DFT results

* CsCl-type TlCl, structure from r2SCAN with the rVV10 vdW correction: QSGW calculated E_gap 4.28 eV [experimental value: band gap 3.25 eV (CsCl structure, 4.2 K, indirect, X6+ to R6-)]
* MnBr₂ (manganese bromide) [No. 164]: r2SCAN+D3 (remark: D3 may have made this false) V/N 26.6 A^3/atom
* ZnSb2O6 [P42/mnm]: AM05 unit-cell edge length a 4.704 Å, c 9.326 Å [experimental value: a = 4.66, c = 9.24 Å (tetragonal)]
* Sr2Co2O5 [Ima2]: AM05 total magnetic moment per atom 0.05 μB/atom
* orthorhombic Ca₂Ge: optB86b-vdW unit-cell edge length a 7.529 Å, b 4.817 Å, c 8.962 Å [experimental value: a = 7.734, b = 4.834, c = 9.069 Å (diffraction, on the paper's own axes)]
* Cu₁₂Sb₄S₁₃ tetrahedrite: r2SCAN0 V/N 19.1 A^3/atom [experimental value: volume 19.00 Å³/atom (295 K, diffraction)]
* L21 Pd₂ZrAl: optB86b-vdW formation energy from the elements -0.82 eV per atom
* Cr2GeC MAX phase [P63/mmc]: optB88-vdW shear modulus (isotropic average) 86.8 GPa, isotropic Young's modulus 225 GPa, isotropic Poisson's ratio 0.294, c11 278 GPa, c12 132 GPa, c13 124 GPa [experimental value: shear modulus 80 GPa (ultrasound), Young's modulus 245 GPa, Poisson's ratio 0.29 (211 MAX phase)]
* Cs₂ZnGe₃Te₈ [No. 19]: r²SCAN calculated E_gap 0.80 eV [experimental value: band gap 1.07 eV (orthorhombic)]
* Cs₂Hg₃I₈ (cesium mercury iodide) [No. 8]: B3LYP (remark: it relaxed far from the starting structure) calculated E_gap 3.10 eV
* ilmenite FeTiO₃ [No. 148], geometry optimized at the r²SCAN+U level: r2SCAN with its own U and V site-resolved spin magnetic moment of Fe 3.46 μB [experimental value: ordered moment 4 μB (ilmenite, for Fe)]
* LuCd₄O(BO₃)₃ [No. 8]: r²SCAN b 15.718 Å, c 3.449 Å, unit cell parameter beta 99.68 deg
* Li₂ZrF₆ (lithium zirconium fluoride) [No. 162]: HSEsol formation energy from the elements -3.60 eV per atom
* GdAgGe (gadolinium silver germanide) [No. 189]: r2SCAN0 unit-cell edge length a 7.194 Å, c 4.244 Å [experimental value: a = 7.17, c = 4.241 Å (hexagonal ZrNiAl-type, single crystal, 300 K, powder XRD)]
* chalcopyrite CdSnP₂: OFR2 formation energy from the elements -0.14 eV per atom [experimental value: formation enthalpy -89.8 kJ/mol]
* K3Nb2AsSe11 [Cc]: revTPSS calculated E_gap 1.28 eV